Computed values

Within r2SCAN, Rb2O2 (P63/mmc) (no spin) is found to have a calculated minimum direct energy gap of 2.86 eV.

Ca3La2Te6 (R-3m) was studied in HSE06, where its calculated minimum direct energy gap equals 2.36 eV.

Within HSE06, SrLaTcN4 (P21/c, #14) is found to have a calculated minimum direct energy gap of 2.66 eV.

Within r2SCAN+rVV10, SmMgN2S (P4/nmm, #129) (remark: 4f levels left out) is found to have a calculated minimum direct energy gap of 0.29 eV.

BeTe (F-43m, #216) was studied in PBE, where its calculated minimum direct energy gap equals 3.64 eV. In experiments on it, the smallest direct gap is 4.2 eV.

Within PBE, CsVO3 (Pbcm, #57) is found to have a calculated minimum direct energy gap of 3.03 eV.

PbB6O4N4 (C2) was studied in r2SCAN, where its calculated minimum direct energy gap equals 4.77 eV.

Within r2SCAN+U, Cr2VO5 (C2/c) is found to have a calculated minimum direct energy gap of 1.35 eV.

Within HSE06, TlAuI2 (P42/m) is found to have a calculated minimum direct energy gap of 3.84 eV, a calculated density of 4.93 g/cm^3 and a formation energy ΔEcp relative to the most competing phases of 54 meV/atom.

K7As3 (R3m) was studied in HSE06, where its calculated minimum direct energy gap equals 0.36 eV, its calculated density equals 2.38 g/cm^3 and its formation energy ΔEcp relative to the most competing phases equals 36 meV/atom.

Within HSE06, Lu3YTeSe5 (Cm, #8) is found to have a calculated minimum direct energy gap of 1.50 eV.

Within r2SCAN+U+rVV10, MgInBr3 (C2/m, #12) (no spin) is found to have a calculated minimum direct energy gap of 3.28 eV.

CuHS (P213, #198) was studied in HSEsol, where its calculated minimum direct energy gap equals 3.35 eV, its calculated density equals 3.26 g/cm^3 and its formation energy ΔEcp relative to the most competing phases equals 6 meV/atom.

Within r2SCANh, CuF3 (R-3c) is found to have a calculated minimum direct energy gap of 3.30 eV and a calculated density of 4.60 g/cm^3.

Within r2SCANh, LiGaGe-type LiZnSb is found to have a calculated minimum direct energy gap of 1.18 eV, a calculated density of 5.32 g/cm^3 and a formation energy ΔEcp relative to the most competing phases of -50 meV/atom. As measured, it has a density of 5.222 g/cm³ (GaGeLi type).

Rb2FeTe2 (Ibam, #72) was studied in r2SCAN, where its calculated minimum direct energy gap equals 1.06 eV.

CuCl2 (Pnnm) was studied in HSE06, where its calculated minimum direct energy gap equals 3.20 eV.

KAuTe2 (C2/m, #12) was studied in HSEsol, where its calculated minimum direct energy gap equals 1.13 eV, its calculated density equals 5.76 g/cm^3 and its formation energy ΔEcp relative to the most competing phases equals 92 meV/atom.

Within HSE06, LaBiTe3 (R3m, #160) is found to have a calculated minimum direct energy gap of 1.28 eV.

Within PBE, Cs2RbBiF6 (Fm-3m, #225) is found to have a calculated minimum direct energy gap of 4.89 eV.

Within r2SCAN+rVV10, SbAsO3 (R3, #146) is found to have a calculated minimum direct energy gap of 2.86 eV.

Tl2Hg3O4 (C2/c, #15) was studied in HSE06, where its calculated minimum direct energy gap equals 1.81 eV.

CaSc2HfO6 (R3, #146) was studied in HSE06, where its calculated minimum direct energy gap equals 6.38 eV.

Within r2SCAN, LiLuO2 (I41/amd, #141) is found to have a calculated minimum direct energy gap of 4.62 eV.

ilmenite-type CdTiO3 was studied in HSE06, where its calculated minimum direct energy gap equals 4.76 eV. In experiments on CdTiO3 (R-3), the band gap is 3.98 eV (film, 125.07 nm, UV-Vis transmission).

Within HSE06, IrSBr (P-3, #147) is found to have a calculated minimum direct energy gap of 2.19 eV.

Within HSEsol, K4La7Cl25 (Pm, #6) is found to have a calculated minimum direct energy gap of 5.48 eV, a calculated density of 3.47 g/cm^3 and a formation energy ΔEcp relative to the most competing phases of 18 meV/atom.

KNaS (P-43m, #215) was studied in r2SCAN+rVV10, where its calculated minimum direct energy gap equals 2.94 eV.

CsNaLa2O4 (P-1, #2) was studied in HSE06, where its calculated minimum direct energy gap equals 4.76 eV.

Lu2CrO6 (Ccce, #68) was studied in HSE06, where its calculated minimum direct energy gap equals 2.55 eV.

Within HSE06, InSiSe3 (R-3, #148) is found to have a calculated minimum direct energy gap of 2.11 eV.

Within HSE06+D3, Y2ZnSe4 (Fd-3m) is found to have a calculated minimum direct energy gap of 1.02 eV, a calculated density of 5.13 g/cm^3 and a formation energy ΔEcp relative to the most competing phases of 80 meV/atom.